Task: estimate the GFN1-xTB (tight binding) result for InN (indium mononitride) (+3% uniaxial strain along [0001]).
Answer: lowest optical phonon at the zone centre (negative if imaginary) 69.43 cm⁻¹

Q: What does GGA-PBE give for cubic tripotassium antimonide?
A: The lowest optical phonon at the zone centre (negative if imaginary) is 56.87 cm⁻¹.

Q: What does PET-OMat-S (machine-learned potential) give for ordered Ta₀.₂Nb₀.₈C in C2/m?
A: The lowest optical phonon at the zone centre (negative if imaginary) is 107.5 cm⁻¹.

Task: estimate the GGA-PBEsol result for GeN₄Si₂ in P2₁/m (+1% uniaxial strain along [010]).
Answer: lowest optical phonon at the zone centre (negative if imaginary) 133.3 cm⁻¹

Q: What does PET-OMat-S+D3(BJ) (machine-learned potential) give for AlB₅P₆ in Amm2?
A: The lowest optical phonon at the zone centre (negative if imaginary) is -195.4 cm⁻¹.

Q: What does GGA-PBE give for TiO₂ (titanium(IV) oxide) in Fd3̄m (at 4.5 GPa)?
A: The lowest optical phonon at the zone centre (negative if imaginary) is -121.3 cm⁻¹, the mean electronic relative permittivity is 3.185, the long-wavelength refractive index (mean over directions) is 1.784 and the birefringence (extraordinary less ordinary index) is 0.000.
In the lab, TiO2 (P42/mnm) at ambient pressure shows an electronic permittivity of 6.34 (average over crystal directions). In the lab, TiO2 (anatase, I41/amd) at ambient pressure shows a refractive index of 2.55 (visible). In the lab, TiO2 (phase not stated) at ambient pressure shows a size of the birefringence of 0.287 (single crystal).

Task: estimate the WC result for LaGa6 in Pm-3m.
Answer: lowest optical phonon at the zone centre (negative if imaginary) -69.62 cm⁻¹

Task: estimate the GGA-PBE result for TiHfCN in P4/mmm (+2% biaxial strain in the (001) plane, other dimensions held).
Answer: lowest optical phonon at the zone centre (negative if imaginary) 189.8 cm⁻¹

Task: estimate the PET-OMat-S (machine-learned potential) result for SnGe in P63mc.
Answer: lowest optical phonon at the zone centre (negative if imaginary) 30.35 cm⁻¹

Task: estimate the GGA-PBE result for ordered Ge₀.₆₂₅Si₀.₃₇₅ in P3m1 (+1.5% biaxial strain in the (0001) plane, other dimensions held).
Answer: lowest optical phonon at the zone centre (negative if imaginary) 56.41 cm⁻¹

Task: estimate the PET-MAD-S 1.6 (machine-learned potential) result for TaO₂F (tantalum dioxide fluoride) in P4/mmm.
Answer: lowest optical phonon at the zone centre (negative if imaginary) -104.8 cm⁻¹

Q: What does GGA-PBE give for LiBaLuTeO6 in F-43m?
A: The lowest optical phonon at the zone centre (negative if imaginary) is -273.6 cm⁻¹.

Task: estimate the PET-MAD-S 1.6 (machine-learned potential) result for CaNbO3 in Pm-3m (at 20 GPa).
Answer: lowest optical phonon at the zone centre (negative if imaginary) -61.44 cm⁻¹

Q: What does GGA-PBEsol give for SrHfS₃ (strontium hafnium sulfide) in P3m1?
A: The lowest optical phonon at the zone centre (negative if imaginary) is 85.49 cm⁻¹.

Q: What does GGA-PBEsol give for the tin lead carbide SnPb₂C₃ in Imm2?
A: The lowest optical phonon at the zone centre (negative if imaginary) is 80.12 cm⁻¹.

Q: What does GFN1-xTB (tight binding) give for 3C-carborundum (+1.5% biaxial strain in the (001) plane, other dimensions held)?
A: The lowest optical phonon at the zone centre (negative if imaginary) is 654.7 cm⁻¹.